Computed values

formula & symmetry & system & experimental value & functional & remark & result \\
\hline
Ca$_6$SnO$_8$ & Fm$\bar{3}$m & - & - & PET-OMat-S+D3(BJ) (machine-learned potential) & without LO-TO splitting & highest zone-center phonon 518 cm-1 \\
thortveitite-type In$_2$Ge$_2$O$_7$ & - & - & band gap = 4.43 eV & GW (G₀W₀@HSE06) & - & calculated band gap 4.7 eV \\
TaNbBi$_2$ & Pmm2 & - & - & r2SCAN & without LO-TO splitting & highest zone-center phonon 207 cm-1 \\
Cd$_2$Mg$_2$STe$_3$ & P3m1 & - & - & PET-MAD-S 1.6 (machine-learned potential) & - & shear modulus (Hill average) 13.19 GPa; Young's modulus (Hill average) 35.69 GPa; elastic constant C11 59.01 GPa; elastic constant C12 31.78 GPa; elastic constant C13 28.04 GPa; elastic constant C33 69.38 GPa \\
Pb$_5$STe$_4$ & R3m & - & - & MS1 & - & calculated band gap 0.7 eV \\
WSTe & F-43m & - & - & PET-OMAD-S (machine-learned potential) & - & lowest optical phonon at the zone centre (negative if imaginary) 75.24 cm⁻¹ \\
D019 Fe$_3$Sn & - & +5.4% shear strain between [11-20] and [0001] & unstrained Fe3Sn (P63/mmc): ordered moment = 2.2 μB (for Fe, saturation magnetisation) & r2SCAN & - & density of states within about 0.2 eV of the Fermi level 0.527 states/eV per atom; spin polarisation near the Fermi level -31.18 %; largest spin moment on one atom 2.796 μB; energy relative to the unstrained cell 5.854 meV/atom; shear stress 2.236 GPa \\
Mg$_2$BN$_2$I & C2/c & - & - & PBEsol+SOC & - & elastic Debye temperature 395.4 K \\
AgIn$_3$As$_2$Se$_2$ & P$\bar{4}$m2 & - & - & r2SCAN & - & density 5.572 g/cm³; mean distance to the nearest neighbour 2.636 Å; lattice constant a 4.289 Å; lattice constant c 12.31 Å; mean distance from the In site to its 4 nearest neighbours 2.635 Å \\
MgCu2In2S5 & Cm & - & - & PBEsol & - & lowest optical phonon at the zone centre (negative if imaginary) 45.56 cm⁻¹ \\
NiAu3In8 & Pm-3m & - & - & r2SCAN & - & density 9.629 g/cm³; mean distance to the nearest neighbour 2.723 Å; lattice constant a 6.467 Å; mean distance from Au to its 8 nearest neighbours 2.841 Å; mean distance from Ni to its 8 nearest neighbours 2.683 Å \\
NaBiS$_2$ & R3m & - & - & PET-OMAD-S (machine-learned potential) & - & lowest optical phonon at the zone centre (negative if imaginary) 82.48 cm⁻¹ \\
Hf$_2$MnAu & P4/mmm & - & - & PBEsol & - & bulk modulus 166 GPa \\
Sn$_2$GeSi$_2$ & R$\bar{3}$m & +0.8% biaxial strain in the (0001) plane & - & PBEsol & - & lowest optical phonon at the zone centre (negative if imaginary) 29.92 cm⁻¹ \\
KMg2Cd2Sb3 & R-3m & - & - & PBEsol+D3(BJ) & - & formation energy -0.3 eV/atom \\
RbAuF$_6$ & R$\bar{3}$m & - & - & HSE06 & - & bulk modulus 13 GPa \\